DFT results

Q: What does r2SCAN give for zinc tungstate (I4_1/a)?
A: The V/N is 11.2 Å3/atom.
When ZnWO4 (P2/c) is measured, the volume is 11.07 Å³/atom (293 K, diffraction).

Task: estimate the r2SCAN result for RbSr2BiO5 (Immm).
Answer: V/N 17.3 Å3/atom

Q: What does PET-MAD-S 1.6+D3(BJ) (machine-learned potential) give for LiCdI3 (C2/m)?
A: The V/N is 36.4 Å3/atom.

Q: What does PBEsol+DMFT give for Sn2CrTi5O (Cm)?
A: The max. long-lived d moment (PM state) is 0.423 μB, the instantaneous d-shell moment (maximum over sites) is 2.034 μB and the mass enhancement factor is 1.346.

Q: What does r2SCAN give for rutile-type nickel fluoride (remark: not the ground state)?
A: The harmonic average of the effective mass of holes over crystal directions is 4.226 m_0 and the maximum spin magnetic moment on a single atom is 1.772 μB.
As measured, it has an ordered moment of 2 μB (rutile, for Ni).

Task: estimate the HSE06 result for NaICl2 (P63/mmc).
Answer: V/N 33.1 Å3/atom

Q: What does r2SCAN+rVV10 give for an ultrathin sheet of Sn5CdO6 (biaxial in-plane strain ε = -0.8%) (remark: doubtful)?
A: The ionisation energy is 5.03 eV.

Q: What does r2SCAN give for Bi3Sb2Se2 (C2/m)?
A: The ρ_calc is 7.527 g cm⁻³, the average nearest-neighbor distance is 2.896 Å, the length of lattice vector a is 14.90 Å, the b is 4.332 Å, the c-axis length is 7.473 Å and the conventional unit cell angle β is 109.8 deg.

Q: What does LDA give for Ti3Te4 (R-3m)?
A: The electronic density of states near the Fermi level (within about 0.2 eV) is 0.866 states/eV per atom.

Task: estimate the HSE06 result for HgZn5STe3Se2 (Pm).
Answer: V/N 26.3 Å3/atom

Q: What does mBEEF give for cubic titanium trialuminide (-3% [110] uniaxial strain, lateral dimensions fixed)?
A: The electronic density of states near the Fermi level (within about 0.2 eV) is 0.529 states/eV per atom, the mean Fermi velocity ⟨vF⟩ is 5.395 10⁵ m/s, the strain-induced change in total energy is 11.02 meV atom⁻¹ and the axial stress under uniaxial loading (tensile positive) is -7.724 GPa.

Task: estimate the LDA result for Ni4PtPd2Cr (P4/mmm) (remark: not the ground state).
Answer: total magnetic moment per atom 0.13 μB per atom

Task: estimate the BEEF-vdW result for Ba2SBr2 (R-3m).
Answer: effective mass of electrons 0.87 m_0

Q: What does r2SCAN give for Zr3TiC2Sn2 (P3m1) (+3.6% uniaxial strain along [11-20])?
A: The V/N is 17.6 Å3/atom.

Task: estimate the EV93 result for Pt2SnS3Se3 (P3m1) (-0.8% (0001) biaxial strain).
Answer: theoretical band gap 0.97 eV

Task: estimate the LDA result for iron carbide (R-3c) (parallel magnetic moments).
Answer: total magnetic moment per atom 1.24 μB per atom
Experimentally, Fe3C (cementite, Pnma) has a saturation moment per atom of 1.2 μB (291 K, average per Fe atom at 18 C).

Q: What does PET-MAD-S 1.6 (machine-learned potential) give for In6BP2Sb5 (R3m)?
A: The lowest q = 0 optical phonon frequency ν_opt (minus sign if imaginary) is -117.2 cm⁻¹.

Q: What does r2SCAN give for In3S4 (C2/m)?
A: The electronic density of states near the Fermi level (within about 0.2 eV) is 0.179 states/eV per atom.

Task: estimate the G0W0+BSE result for mercurous fluoride (I4/mmm) (at 1.5 GPa).
Answer: RI at 589 nm (incl. excitons) 2.240

Q: What does SCAN give for WIr2Co (Ama2) (remark: doubtful: it includes the strain energy of another functional's geometry)?
A: The heat of formation is -0.29 eV atom⁻¹.

Q: What does r2SCAN give for ZnNi3 (I4/mmm)?
A: The elastic stiffness constant C13 is 167.2 GPa, the elastic stiffness constant C33 is 245.6 GPa, the elastic stiffness constant C44 is 124.2 GPa, the maximum spin magnetic moment on a single atom is 0.703 μB, the ν (Hill average) is 0.317 and the polycrystalline longitudinal elastic wave velocity vl is 5.730 km/s.

Q: What does HSE06 give for CsGeSbBr6 (P312)?
A: The B0 is 11 GPa.

Q: What does r2SCAN give for TaAs2 (C2/m)?
A: The V/N is 18.1 Å3/atom.

Task: estimate the HSE06 result for Al5N3As2 (C2).
Answer: V/N 14.2 Å3/atom